Simulation summary

We ran DFT (r2SCAN) on YLuV₂O₈ (I4̄) and found that its volume is 12 Å3/atom.

When ordered GaSb₀.₅P₀.₅ (I4̄2d) is calculated with DFT (PBEsol), the volume is 24 Å3/atom.

When NaAuGeSe2 (P2/c) is calculated with OFR2, the volume is 24 Å3/atom.

We ran SevenNet-l3i5 (machine-learned potential) on PbSnSeS (Pmm2) (biaxially strained by +1% in the (100) plane) and found that its volume is 28 Å3/atom.

We ran vdW-DF2 on Ba₂LaTaO₆ (C2/m) and found that its volume is 17 Å3/atom.

Experiment gives unstrained BaSi2 (P-3m1) a volume of 25.20 Å³/atom (diffraction). We ran DFT (PBEsol) on trigonal BaSi₂ (uniaxially strained by +1.2% along [0001]) and found that its volume is 25 Å3/atom.

We ran DFT (LDA) on Sr₂NiAuN (P4/mmm) and found that its volume is 20 Å3/atom.

When Si (Ia-3) is measured, the volume is 18.26 Å³/atom (diffraction). We ran rSCAN on Si (Ia-3) and found that its volume is 18 Å3/atom.

When ZrTaNb (P3m1) is calculated with DFT (r2SCAN), the volume is 20 Å3/atom.

We ran DFT (LDA) on GeSb₂S₂Te₂ (R3m) and found that its volume is 25 Å3/atom.

When RbKAuAs (Ama2) is calculated with DFT (r2SCAN), the volume is 31 Å3/atom.

We ran DFT (PBEsol) on ordered BeSiP₁.₅As₀.₅ (C2) and found that its volume is 17 Å3/atom.

We ran DFT (LDA) on Hf₅Pt₃ (P4̄m2) (uniaxially strained by +3% along [001]) and found that its volume is 18 Å3/atom.

Measurements on unstrained PdTe2 (P-3m1) find a volume of 23.90 Å³/atom (113 K, diffraction). When PdTe2 (P-3m1) (+1% uniaxial strain along [11-20]) is calculated with MS1, the volume is 24 Å3/atom.

We ran DFT (r2SCAN) on Mg₂Ni₃Si Laves phase and found that its volume is 13 Å3/atom.

We ran DFT (r2SCAN) on Pb5SnTe6 (C2/m) (+0.75% biaxial strain in the (100) plane) and found that its volume is 35 Å3/atom.